Computed values

With r2SCAN+rVV10, we obtain for a (101) slab of BaSn$_{2}$S$_{3}$ (barium tin sulfide) [P2$_{1}$/m] a specific surface energy of 0.46 J/m2.

Calculations on Sr$_{3}$Au$_{4}$Ge$_{4}$ (strontium gold germanide) [Immm] with Ziman's formula (on r2SCAN's electron-phonon coupling, with PBEsol's spin-orbit correction) yield a phonon-limited TCR at 300 K (r2SCAN, including any SOC correction) of 0.343 % per K.

With r2SCAN+D4, we obtain for Y$_{2}$GeCl$_{2}$ [R-3m] an enthalpy of formation of -1.95 eV atom⁻¹.

With r2SCAN, we obtain for strontium fluorapatite (Sr$_{5}$(PO$_{4}$)$_{3}$F) an incompressibility of 83 GPa.

Calculations on La$_{2}$Sb (lanthanum antimonide) [I4/mmm] with r2SCAN+rVV10, for its lowest face yield a surface energy γ of 0.80 J/m2 and a Φ of 2.40 eV.

Calculations on the (010) surface of Al(SO4)F [P-1] with r2SCAN+rVV10 yield a specific surface energy of 0.75 J/m2.

Calculations on orthorhombic perovskite calcium ruthenium trioxide(121) surface with r2SCAN yield a specific surface energy of 1.43 J/m2.

With the Boltzmann equation for a metal (on r2SCAN's electron-phonon coupling, with PBEsol's spin-orbit correction), we obtain for Hf$_{3}$ZnN (hafnium zinc nitride) [Cmcm] a r2SCAN electron mean free path at 300 K, including any spin-orbit correction of 3.4 nm, a resistivity due to electron-phonon scattering at 300 K of 44.17 micro-ohm cm, a r2SCAN resistivity of a square wire of width 8 nm at 300 K, including any spin-orbit correction of 29.5 micro-ohm cm, a Drude momentum relaxation time of electrons at 300 K in r2SCAN, with any spin-orbit coupling correction included of 7.5 fs, a r2SCAN electrical resistivity anisotropy ratio (max/min, including any SOC correction) of 3.55 and an electrical resistivity due to phonon scattering at 300 K in the direction of highest conductivity (r²SCAN plus any spin-orbit coupling correction) of 24.03 micro-ohm cm.

With r2SCAN, we obtain for chalcopyrite zinc silicon arsenide (temperature: 300, carriers: electrons, doping: 19) a thermoelectric power factor (PF) anisotropy ratio, best/worst axis, with electron doping optimised for the best axis (AMSET, T = 300 K) of 1.3, a peak n-type ZT at 300 K with an assumed lattice thermal conductivity of 0.73, an electron deformation potential of 2.6 eV, an ε$_{∞}$ (AMSET input) of 11.0, a low-frequency dielectric constant used as input to AMSET of 12.6 and an effective POP energy of 35 meV.

Calculations on ScAlO$_{3}$ (scandium aluminate) [P6$_{3}$cm] with r2SCANh yield a calculated bandgap of 6.16 eV.

With G0W0@r2SCAN, we obtain for MoRu$_{3}$ intermetallic [P-6m2] a G0W0 quasiparticle lifetime of electrons 2 eV above the Fermi level of 6.4 fs, a mean free path for inelastic scattering of 2 eV electrons at the G0W0 level of 3.09 nm, a mean free path for inelastic scattering of 5 eV electrons at the G0W0 level of 1.6 nm, an inelastic lifetime τ of 2 eV holes in the G0W0 approximation of 5.9 fs and a hole IMFP at 2 eV (G0W0) of 2.0 nm.

With r2SCAN+rVV10, we obtain for MgHgZn$_{2}$Se$_{4}$ (magnesium mercury zinc selenide) [I-42m] a calculated bandgap of 1.45 eV.

Calculations on rhombohedral lanthanum tungsten nitride with HSE06+D3 yield a calculated bandgap of 1.92 eV. Measurements on it find a band gap of 1.2 eV (powder).

With r2SCAN, we obtain for a (10-10) slab of Mg$_{2}$HgO$_{3}$ (magnesium mercury oxide) [P-3m1] (remark: perhaps lowered by a distortion) a specific surface energy of 0.95 J/m2.

Calculations on Bi4Se2S [R-3m] with Meep, on r2SCAN+D4 yield a wire-grid extinction ratio (ER) at λ = 248 nm of 20.4 dB and a WGP transmittance at 248 nm of 52 %.

Calculations on Mg2Ga2Se4S [P-3m1] with rev-vdW-DF2 yield a mean atomic volume of 22.9 A^3/atom.

With r2SCAN, we obtain for Ag$_{2}$HgGeSeS$_{3}$ [Pmn2$_{1}$] an enthalpy of formation of -0.28 eV atom⁻¹.

Calculations on NbMo$_{3}$ intermetallic [Fm-3m] with r2SCAN+rVV10, from the Fermi surface yield an average plasma frequency ω$_{p}$ of 7.61 eV.

Calculations on BaCu$_{4}$O$_{4}$ (barium copper oxide) [P4/nbm] with r2SCAN, for the best-conducting or the mean polarisation (remark: above a zero of ε1 at 0.64 eV that is too damped to count) yield a lowest plasmon energy (best-conducting or mean polarization) of 20.54 eV.

Calculations on Y$_{6}$Te$_{2}$S(13-1) surface [P2$_{1}$/c] with r2SCAN yield a specific surface energy of 0.93 J/m2.

With r2SCAN, we obtain for Sc$_{2}$IrO$_{6}$ (scandium iridium oxide) [P4$_{2}$/mnm] an incompressibility of 195 GPa.

Calculations on Ti$_{2}$SbP [P6$_{3}$/mmc] with r2SCAN yield an enthalpy of formation of -1.01 eV atom⁻¹.

Calculations on Ba$_{2}$LaSbO$_{6}$ [R-3] with r2SCAN yield a lattice thermal conductivity along the a axis at 300 K from the Boltzmann transport equation with r2SCAN of 1.13 W/m·K, a lattice thermal conductivity along the b axis at 300 K (BTE, r2SCAN) of 1.13 W/m·K, a r2SCAN BTE lattice thermal conductivity along c at 300 K of 1.19 W/m·K, a phonon mean-free-path at a normalised accumulated thermal conductivity of 0.5 at 300 K (Peierls–Boltzmann equation, r²SCAN) of 1.6 nm, a direction-averaged phonon thermal conductivity of the isotopically pure crystal at 300 K from the Boltzmann transport equation with r2SCAN of 1.15 W/m·K and a four-phonon contribution to the total scattering rate of heat-carrying phonons at 300 K (BTE, r2SCAN) of 29.5 %.

Calculations on Mg$_{2}$Zn$_{2}$TeSe$_{3}$ [C2] with HSEsol, of the electrons alone, at long wavelengths yield a refractive index anisotropy (Δn) of 0.022 and a refractive index of 2.320.

With r2SCAN, we obtain for NbVB$_{4}$ (niobium vanadium boride) [P6/mmm] a r2SCAN resistivity of a square wire of width 8 nm at 300 K, including any spin-orbit correction of 18.3 micro-ohm cm, a Drude momentum relaxation time of electrons at 300 K in r2SCAN, with any spin-orbit coupling correction included of 10.7 fs, a ρ$_{ph}$(77 K) from Ziman's formula (r2SCAN, with any SOC correction) of 0.64 micro-ohm cm, an unscreened plasma frequency (r2SCAN, spin-orbit corrected where applicable) of 6.60 eV, a phonon-limited temperature coefficient of resistivity α (300 K) of 0.466 % per K and a r2SCAN electrical resistivity anisotropy ratio (max/min, including any SOC correction) of 1.13.

Calculations on Mn$_{2}$FeO$_{5}$ (manganese iron oxide) [Cmcm] with r2SCAN+rVV10 yield a phonon mean-free-path at a normalised accumulated thermal conductivity of 0.5 at 300 K (Peierls–Boltzmann equation, r²SCAN) of 18.7 nm and a four-phonon contribution to the total scattering rate of heat-carrying phonons at 300 K (BTE, r2SCAN) of 5.2 %.

With HSE06, we obtain for CdInON [Pca2$_{1}$] a mean atomic volume of 15.9 A^3/atom.

With r2SCAN, we obtain for the (211) surface of TmPd2Si [Pnma] a specific surface energy of 1.51 J/m2.

Calculations on LiPd$_{5}$ intermetallic [C2/m] with Meep, on r2SCAN yield a wire-grid extinction ratio (ER) at λ = 248 nm of 18.6 dB and a WGP transmittance at 248 nm of 44 %.

With r2SCAN, we obtain for the (0001) surface of Ba3NiO4 [R-3c] a specific surface energy of 0.56 J/m2.

With r2SCAN, intrinsic part, bands filled at 300 K, we obtain for chromium aluminum carbide MAX phase [P6$_{3}$/mmc] a r2SCAN SHC of -68 ħ/e S/cm and a r²SCAN intrinsic SHC for a spin current polarized along its flow direction of 22 ħ/e S/cm.

With r2SCAN, we obtain for a (10-10) slab of Sc$_{3}$Al intermetallic [P6$_{3}$/mmc] a specific surface energy of 1.42 J/m2.